Task: estimate the HSE03 result for HfSi2O6 (C222, no. 21).
Answer: calculated direct band gap 6.636 eV

In experiments on Li2CO3 (C2/c), the highest zone-centre phonon is 1468 cm⁻¹ (powder, ATR infrared spectroscopy).
Q: What does PBE give for high-pressure hexagonal Li2CO3 (remark: without LO-TO splitting)?
A: The highest phonon wavenumber at q = 0 (without LO–TO splitting) is 1379 cm⁻¹.

Q: What does r2SCAN+D3(BJ) give for InBN2 (P-4m2, no. 115)?
A: The C33 is 448.7 GPa, the C44 is 116.8 GPa, the ν_VRH is 0.281, the polycrystalline longitudinal elastic wave velocity vl is 7.696 km s⁻¹, the speed of sound (shear waves, polycrystal) is 4.244 km s⁻¹ and the ΘD (elastic) is 654.8 K.

Q: What does LDA give for TaMoS3Se (P3m1, no. 156)?
A: The volume per atom is 18.2 Å^3/atom.

Q: What does PBE give for Li2AgP (P63/mmc) (at 3 GPa)?
A: The volume per atom is 14.9 Å^3/atom.

Task: estimate the MACE-MPA-0 (machine-learned potential) result for In2GaSb3 (Imm2, no. 44).
Answer: volume per atom 33.9 Å^3/atom

In the lab, PtFe (P4/mmm) shows a = 2.722, c = 3.7 Å (diffraction). In the lab, PtFe (tetraferroplatinum, P4/mmm) shows a density of 15.07 g/cm³.
Q: What does PBEsol give for fct PtFe?
A: The unit cell dimension a is 3.173 Å, the c-axis lattice parameter is 2.696 Å, the calculated density is 15.35 g/cm3, the average nearest-neighbor distance ⟨dNN⟩ is 2.617 Å, the shortest bond length from Fe to its first coordination sphere is 2.617 Å and the maximum distance from Fe to its first-shell neighbors is 2.696 Å.

Q: What does PBE give for Nb2TiHfO8 (Pmmm, no. 47) (remark: doubtful: it includes the strain energy of another functional's geometry)?
A: The formation energy from the elements is -3.01 eV atom⁻¹.

Q: What does LDA give for Sn2CSi5 (P-42m, no. 111) (remark: doubtful: it includes the strain energy of another functional's geometry)?
A: The formation energy from the elements is 0.37 eV atom⁻¹.

Experiment gives unstrained NaRuO2 (R-3m) a volume of 10.84 Å³/atom (diffraction).
Q: What does PBE give for O3-NaRuO2 (uniaxial [0001] strain of -3%)?
A: The volume per atom is 11.0 Å^3/atom.

Task: estimate the LAK result for YSc2AlN4 (I4/mmm, no. 139) (uniaxial [100] strain of +2%).
Answer: calculated band gap 0.94 eV

Q: What does optB88-vdW give for a freestanding sheet of NbSe2 (+1% in-plane uniaxial strain perpendicular to the shortest lattice vector) (remark: without LO-TO splitting)?
A: The highest phonon wavenumber at q = 0 (without LO–TO splitting) is 282 cm⁻¹.

Q: What does PBE+D3(BJ) give for LaVS4 (P2/m, no. 10) (at the lattice parameters of LaVSe4)?
A: The electronic density of states near the Fermi level (within about 0.2 eV) is 0.636 states/eV per atom, the spin polarization P close to the Fermi level is 93.07 % and the maximum local spin moment is 1.781 μ_B.

In experiments on FePd3 (atomically ordered cubic (Cu3Au type), Pm-3m), the bulk modulus is 183 GPa (high-pressure powder neutron diffraction).
Task: estimate the EAM (force field) result for FePd3 (Pmmm).
Answer: bulk modulus B 195 GPa

Task: estimate the LDA result for ScInGa2O6 (R3, no. 146).
Answer: volume per atom 10.7 Å^3/atom

Task: estimate the SevenNet-0 (machine-learned potential) result for Co2AgCu (R3m, no. 160) ((0001)-plane biaxial strain: +2%).
Answer: volume per atom 13.3 Å^3/atom